First-principles data

[LDA] trigonal CaScCu₂Ge₂ (P3̄m1): formation energy from the elements = -0.61 eV atom⁻¹
[PET-OMAD-S (machine-learned potential)] rhombohedral Sn₄P₅N₃ (R3): bulk modulus B = 85 GPa
[GGA-PBEsol] tetragonal ScPdCu (I4mm): directionally averaged resistivity–mean free path product = 11.09 10⁻¹⁶ Ω m², ρ_0λ within the basal plane = 11.26 10⁻¹⁶ Ω m², ρ_0λ along c = 10.78 10⁻¹⁶ Ω m², ν (Hill average) = 0.370
[HSE] tetragonal SrWO₄ (I4₁/a), with the lattice vectors of BaWO₄: computed E_g^dir = 6.098 eV
[HSE] Au3Sn6BiSb2 (C2/m), -0.75% uniaxial strain along [001]: cell volume per atom = 25.9 Å³ per atom
[r²SCAN] rhombohedral HfZrCS (R3m): cell volume per atom = 15.2 Å³ per atom
[HISS] orthorhombic HfPb (Cmcm) (remark: without LO-TO splitting): maximum zone-center phonon frequency (no LO-TO splitting) = 158 cm⁻¹
[GGA-PBEsol] monoclinic MgSnP₂O₈ (C2/m), (100)-plane biaxial strain: -0.5%: static dielectric constant ε_0 = 8.3
[LDA] orthorhombic Cd₂SnZn₂Te₅ (Imm2): computed E_g^dir = 1.182 eV
[rVV10] monoclinic ordered WSe₀.₂₅S₀.₇₅Te (Cm): cell volume per atom = 23.5 Å³ per atom
[r²SCAN] orthorhombic ordered CsMg₀.₅Zn₀.₅AgSe₂ (C222): average ε_∞ = 4.735, long-wavelength refractive index n_∞ averaged over polarisation directions = 2.176
[HSE] scheelite-type BaMoO4 (I41/a), -1.5% biaxial strain in the (001) plane: computed bandgap energy = 5.63 eV [expt.: unstrained BaMoO4 (scheelite, I41/a): optical gap = 4.5 eV (powder, ball-milled 5 h at 500 rpm, crystallite size 24 nm, UV-Vis absorption)]
[TPSS] rhombohedral Ca₂Rh₃As (R3̄m), (0001)-plane biaxial strain: +1%: near-Fermi-level density of states (DOS, window half-width ≈ 0.2 eV) = 0.532 states/eV per atom
[HISS] orthorhombic MgZn₂Se₃ (Imm2): computed bandgap energy = 3.22 eV
[r²SCAN] zinc-blende InN, at 7.5 GPa (remark: without LO-TO splitting): maximum zone-center phonon frequency (no LO-TO splitting) = 495 cm⁻¹ [expt.: InN (F-43m): highest zone-centre phonon = 457 cm⁻¹ (film, Raman scattering)]
[PET-OMat-S (machine-learned potential)] MgSiAsP (I212121): formation energy from the elements = -0.36 eV atom⁻¹